Calculated properties

1. mixed-valence perovskite CsAuI3: MACE-MPA-0+D3(BJ) (machine-learned potential) V/N 41.5 Å3/atom; vs measured: volume = 41.49 Å³/atom (297 K, diffraction)
2. titanium sulfide (TiS) in P63/mmc: SevenNet-l3i5 (machine-learned potential) V/N 14.8 Å3/atom; vs measured: volume = 15.18 Å³/atom (diffraction)
3. sodium indium fluoride (NaInF4) in R-3m: PBEsol V/N 12.8 Å3/atom
4. Nb4VC2N3 in P-6m2, [11-20] axis strained uniaxially by -1.5%: PBEsol V/N 10.4 Å3/atom
5. Bi3SbTe6 in R-3m: PET-OMat-S+D3(BJ) (machine-learned potential) V/N 33.4 Å3/atom
6. SnGeTe2 in C2/m, -0.75% (100) biaxial strain: PET-MAD-S 1.6 (machine-learned potential) V/N 29.6 Å3/atom
7. Nb-Pt compound NbPt2 in Immm: PBEsol V/N 15.5 Å3/atom; vs measured: volume = 15.60 Å³/atom (diffraction)
8. gallium aluminum arsenide (Ga2AlAs3) in P3m1, -1.5% (0001) biaxial strain: GFN1-xTB (tight binding) V/N 22.7 Å3/atom
9. titanium silicide (TiSi) in Pm-3m: LDA V/N 14.2 Å3/atom
10. SiO2 in Pccn: MACE-MPA-0 (machine-learned potential) V/N 14.0 Å3/atom; vs measured: SiO2 (P3221): volume = 12.54 Å³/atom (diffraction)
11. Ge4Bi3SbTe10 in Pm: r²SCAN V/N 33.3 Å3/atom
12. cobalt nickel silicide (CoNi2Si6) in P-3m1, +1% (0001) biaxial strain: PET-OMat-S (machine-learned potential) V/N 13.2 Å3/atom
13. MgSiO3 in C2/m, +1% (001) biaxial strain: MACE-MPA-0 (machine-learned potential) V/N 9.5 Å3/atom; vs measured: unstrained MgSiO3 (Pbca): volume = 10.40 Å³/atom (diffraction)
14. MoSSe in P-6m2: PBE+D3(BJ) V/N 18.4 Å3/atom
15. Co-Pt-Ni compound Co2PtNi2 in R3m, -1.2% (0001) biaxial strain: PET-OMat-S (machine-learned potential) V/N 11.9 Å3/atom
16. SnGe2O3 in I4/mmm: PBE V/N 19.4 Å3/atom
17. W4SSe6Te in Cm, -1.5% biaxial strain in the (100) plane: PET-OMat-S+D3(BJ) (machine-learned potential) V/N 19.9 Å3/atom
18. TiSnS2Se2 in Cm, -1.2% uniaxial strain along [100]: PBE V/N 24.1 Å3/atom
19. CdZnSe2 in P-4m2: Stillinger-Weber (force field) V/N 25.1 Å3/atom
20. hexagonal close-packed Pt, +3% (0001) biaxial strain: PBEsol V/N 15.5 Å3/atom; vs measured: unstrained Pt (Fm-3m): volume = 15.09 Å³/atom (diffraction)
21. Ga4SbAs3 in P-43m, [110] axis strained uniaxially by -3%: PET-OMAD-S (machine-learned potential) V/N 23.7 Å3/atom
22. SnSi6C7 in R3m, +2% (0001) biaxial strain: PBEsol V/N 11.5 Å3/atom
23. PtPdSi2 in Pmn21, -4.5% uniaxial strain along [100]: PET-OMAD-S (machine-learned potential) V/N 14.6 Å3/atom
24. rubidium lead tin bromide (Rb2PbSnBr6) in P4/m, pressurized to 4 GPa: LDA V/N 31.4 Å3/atom
25. SiBr3 in C2/m: rev-vdW-DF2 V/N 33.1 Å3/atom; vs measured: volume = 33.76 Å³/atom (173 K, diffraction)
26. silver aluminum telluride (AgAlTe2) in I-42d, +2.25% (001) biaxial strain: PBE+D3(BJ) V/N 30.8 Å3/atom; vs measured: unstrained AgAlTe2 (I-42d): volume = 29.31 Å³/atom (diffraction)
27. InS in P63mc: SCAN V/N 27.6 Å3/atom; vs measured: InS (Pnnm): volume = 23.29 Å³/atom (diffraction)
28. barium rhodium phosphide (BaRh2P2) in I4/mmm: SevenNet-0 (machine-learned potential) V/N 20.6 Å3/atom
29. perovskite BaSnO3: LDA (remark: doubtful: the pseudopotential, basis or grid may have caused an error) V/N 13.8 Å3/atom; vs measured: volume = 13.87 Å³/atom (diffraction)
30. KSbO2 in R-3m: RPBE V/N 17.9 Å3/atom
31. cadmium zinc sulfide (CdZn5S6) in P3m1: r²SCAN+rVV10 V/N 20.2 Å3/atom
32. hexagonal HgO: MACE-MPA-0+D3(BJ) (machine-learned potential) V/N 16.8 Å3/atom; vs measured: HgO (Imm2): volume = 16.13 Å³/atom (diffraction)